[HSE06 hybrid DFT] K2PbO3 (potassium metaplumbate) (Cmc2_1, #36): static εr = 8.8
[r2SCAN+rVV10] Rb2AgTaS4 (Fddd, #70): net spin moment = 0.00 μB/atom
[r2SCAN meta-GGA] ErPtSi (Pnma), (101) surface: work function φ = 3.15 eV
[r2SCAN meta-GGA] AgMg2InS4 (Cm, #8): mass per unit volume = 3.52 g/cc, signed distance to the hull of all other phases (positive above) = 37 meV per atom, E_coh per atom = 3.65 eV/atom
[r2SCAN+rVV10, harmonic] half-Heusler LiCdSb: 1D u_rms(Sb) at 298 K (r2SCAN+rVV10) = 0.1084 angstrom
[r2SCAN, of the electrons alone, at long wavelengths] Tl3GaF6 (Fm-3m, #225): refraction index = 1.780, linear birefringence = 0.000
[r2SCAN meta-GGA] K3AlF6 (tripotassium hexafluoroaluminate) (Fm-3m, #225): E_f = -3.42 eV/atom [observed: K3AlF6 (I41/a): formation enthalpy = -3330 kJ/mol, or -3.45 eV/atom (298 K, thermochemical tables)]
[linear response in PBEsol] A15 niobium-three-tin: electron-phonon coupling parameter λel-ph = 2.69 [observed: electron–phonon coupling constant = 1.6 (inversion of superconducting tunnelling spectra)]
[r2SCAN, from the Fermi surface] TmPt2Si2 (I4/mmm): mean intraband plasma frequency = 5.22 eV
[r2SCAN+rVV10] Rb2HfF6 (rubidium hexafluorohafnate(IV)) (P-3m1, #164): average volume per atom = 16.5 Å³/atom [observed: volume = 17.43 Å³/atom (diffraction)]
[r2SCAN+rVV10] ZrRhSb (F-43m, #216), (110) face: surface formation energy = 1.94 J/m2
[r2SCAN meta-GGA] L12 scandium trialuminide: E_f = -0.48 eV/atom [observed: formation enthalpy = -174 kJ/mol, or -0.451 eV/atom (L12 ordered cubic, 300 K)]